- Zn3SeTe2 (C222, no. 21): PBEsol CBM effective mass 0.05 m0
- ScMnBr5 (C2/c): PBEsol orientationally averaged effective hole mass (harmonic average) 1.044 m0
- Sc6Cu2ZnAg3 (I4mm): SevenNet-l3i5 (machine-learned potential) E_f -0.29 eV atom⁻¹
- HgBrI (Cmc2_1, no. 36): DD-RSH-CAM calculated minimum direct energy gap 4.217 eV, median energy of optical transitions 7.861 eV; vs lab value: HgBrI (alloy, Cmc21): band gap 2.7 eV (approximate absorption edge from UV-vis diffuse reflectance)